DFT results

CuPt2Rh [Pmmm] by DFT-PBEsol → mean atomic volume 14 Å³ per atom
SrAlZn2Si2 [P-3m1] by DFT-r2SCAN → ρλ figure of merit for c-axis transport 39.55 10⁻¹⁶ Ω m²
Zn3V [Pm-3m] by DFT-r2SCAN → mean atomic volume 14 Å³ per atom; vs lab value: volume = 14.24 Å³/atom (diffraction)
Zr2Hf [P6/mmm], -1.5% (0001) biaxial strain, out-of-plane dimension fixed by DFT-PBEsol → theoretical energy band gap 0.0 eV; vs lab value: unstrained Zr2Hf (phase not stated): band gap = 0 eV (a metal, no gap)
NbBa2LiO6 [Fm-3m] by DFT-r2SCAN (remark: doubtful: a missing or small moment may come from starting with too little spin, or none) → DOS near EF (about ±0.2 eV) 1.260 states/eV per atom
Ti2WIn [P4/mmm], +1% uniaxial strain along [110] by HSE03+SOC → mean atomic volume 17 Å³ per atom
Sn2In7 [P-31m], -0.8% isotropic strain within the (11-20) plane by DFT-PBEsol (remark: doubtful) → DOS near EF (about ±0.2 eV) 0.450 states/eV per atom
ordered Sn0.125Si0.875C [P-4m2] by DFT-r2SCAN (remark: doubtful) → mh* (harmonic average over directions) 0.845 m0
tetragonal YNbO4 [I41/a], -1.5% uniaxial strain along [001] by DFT-PBEsol (remark: without LO-TO splitting) → top zone-centre optical mode 783 1/cm; vs lab value: unstrained YNbO4 (M fergusonite (monoclinic), C2/c): highest zone-centre phonon = 815 cm⁻¹ (powder, Raman-active modes only, Raman spectroscopy)
K6OTe2 [Fm-3m] by DD-RSH-CAM → theoretical energy band gap 3.0 eV
Mg4STe3 [Cm], +2% biaxial strain in the (001) plane by DFT-r2SCAN → lattice parameter along the a axis 14.98 angstrom, unit cell dimension b 4.515 angstrom, length of lattice vector c 7.527 angstrom, crystallographic density Dx 3.416 g cm⁻³, mean nearest-neighbor separation 2.642 angstrom, distance from sulfur to the closest atom in its first coordination shell 2.486 angstrom
ordered Sn0.4Si0.4Ge0.2 [R3m] by optB88-vdW (remark: doubtful: it includes the strain energy of another functional's geometry) → E_f 0.1 eV/atom